DFT results

crystal	space group	system	method	volume [Å³/atom]	experiment
Mg7Sn3O2	Cmmm	-	r2SCAN	17.8	-
HfNb5B6	C2/m	-	r2SCAN	12.5	-
Li4ZnSi	P-3m1	-	r2SCAN	14.3	-
Sr2CaO3	P-3m1	nonmagnetic calculation	r2SCAN	16.0	-
Zn8In8SbP7S8	P1	-	HSE06	23.6	-
CaNiN	P42/mmc	-	r2SCAN	14.6	volume = 14.98 Å³/atom (diffraction)
Sc3Ir4Zn	P4/mmm	-	LDA	15.1	-
rock-salt ScP	Fm-3m	-	r2SCAN	18.8	volume = 18.74 Å³/atom (diffraction)
Ir3Ge7	Im-3m	-	r2SCAN	16.5	-
CaCrO4	I41/amd	-	r2SCAN+rVV10	13.4	volume = 13.89 Å³/atom (diffraction)
BaLa2Mn6Si6	I4/mmm	-	r2SCAN	19.5	-
As2Te2S	R-3m	-	r2SCAN+rVV10	25.6	-
Mg17InAl11	Cm	-	r2SCAN	20.0	-
AlAs	-	-	r2SCAN+rVV10	22.7	volume = 22.67 Å³/atom (diffraction)
BiGe3Te6	P21/m	-	r2SCAN+rVV10	29.7	-
Mg	P4132	-	r2SCAN+rVV10	22.9	Mg (P63/mmc): volume = 23.79 Å³/atom (diffraction)
CaNi5	P6/mmm	-	r2SCAN	13.3	-
Ag16Cu8PtO4(PO4)7	P1	-	r2SCAN	12.8	-
EuO	Fm-3m	-	HSE06	16.8	volume = 17.01 Å³/atom (diffraction)
Er2CuGe6	Amm2	-	r2SCAN	19.0	-
CuGeAsSe	R3m	-	r2SCANh	21.6	-
ErCu2Ge2	I4/mmm	-	r2SCAN	16.4	-
SrHf15Ti16Al16	P-3m1	-	r2SCAN	18.4	-
Au10In3	P63/m	-	r2SCAN	18.3	volume = 17.71 Å³/atom (diffraction)